Calculated properties

yttrium aluminum carbide YAlC [Cmcm, No. 63] by r2SCAN => theoretical bandgap energy 0.00 eV
Mg3Se2S [Pm, No. 6] by r2SCAN => enthalpy of formation -1.53 eV atom⁻¹
tungsten nitride W2N [P-31m, No. 162] by MACE-MPA-0 (machine-learned potential) => bulk modulus B0 281 GPa
V2CuGa intermetallic [Ama2, No. 40] by PBEsol => average volume per atom 13.2 Å3/atom
cubic BN by HSE06 => threshold energy for strong absorption (10 per micrometer) 10.62 eV, reflectivity at 589 nm 11.54 %, n at 589 nm 2.029, imaginary part of the refractive index at 589 nm 0.000, n at 193 nm 2.193, imaginary part of the refractive index at 193 nm 0.000 [experimental value: refractive index = 2.11 (cubic, at 500 nm, 298 K)]
Y2InGaAl3P7 [Cm, No. 8] by evGW0@r2SCAN => theoretical minimum direct band gap 2.075 eV
strontium vanadium molybdenum oxide SrV2MoO8 [C2/m, No. 12], -0.75% biaxial strain in the (010) plane by PBEsol => largest atomic spin magnetic moment 0.974 μB, strain energy 0.659 meV atom⁻¹, mean in-plane normal stress in the tension-positive convention -0.757 GPa
scheelite CaWO4 by LDA => conduction-band effective mass 3.77 m₀
ZrVS3Se [Pm, No. 6] by r2SCAN => magnetic moment per atom 0.17 μB per atom
Co2CuPtIr2Si6 [Pm, No. 6] by PBEsol (remark: doubtful: the cells may differ in a second way, such as a distortion that only some of them made, so their differences needn't come from the stated change) => average volume per atom 13.9 Å3/atom
MgAu2Ga [Fm-3m] by LAK => enthalpy of formation -0.27 eV atom⁻¹
PtCoCu6 [P4/mmm], +2.4% biaxial strain in the (001) plane by PET-OMat-S (machine-learned potential) => average volume per atom 12.4 Å3/atom
C14H10N4O4 [P-1, No. 2], at 1 GPa by rVV10 => average volume per atom 9.6 Å3/atom [experimental value: C14H10N4O4 (P-1) at ambient pressure: volume = 10.53 Å³/atom (298 K, diffraction)]
gallium tin telluride Ga2SnTe [I-42d, No. 122], +3% uniaxial strain along [100], other dimensions held by r2SCAN => average nearest-neighbor distance 2.682 Å, minimum first-shell coordination distance d_min of Te 2.783 Å, distance from Te to its farthest first-shell neighbor 2.792 Å
MnRu3Al2 intermetallic [P4/mmm, No. 123] by PBEsol (remark: not the ground state) => bulk modulus B0 230 GPa
Pt2Ag5Au5 intermetallic [Pmmm, No. 47] by r2SCAN => average volume per atom 17.0 Å3/atom
SrSnZr2O6 [R3], at 8 GPa by PBEsol => theoretical bandgap energy 2.57 eV
SrHSeBr [P6_3mc, No. 186] by AM05 => average volume per atom 27.9 Å3/atom
W2RuPt intermetallic [P4/mmm, No. 123], on the lattice of W2RuNi by WC => theoretical bandgap energy 0.00 eV
Hf3Zr3CoBi2 intermetallic [P-62m, No. 189] by LDA => enthalpy of formation -0.40 eV atom⁻¹
yttrium copper silver oxide Y2CuAgO4 [P-6m2, No. 187] by r2SCAN => a-axis lattice constant 3.516 Å, length of lattice vector c 11.89 Å, ρ 5.389 g/cm3, average nearest-neighbor distance 2.022 Å
tantalum tungsten titanium carbide Ta3WTi2C6 [P-3m1, No. 164], +1% uniaxial strain along [11-20] by HSE06 => average volume per atom 10.6 Å3/atom
HfCu4Zn intermetallic [F-43m, No. 216] by r2SCAN => enthalpy of formation -0.16 eV atom⁻¹
TaWIrPt5 [Amm2], on the lattice of TaWIrCo5 by r2SCAN => θD^el 452.4 K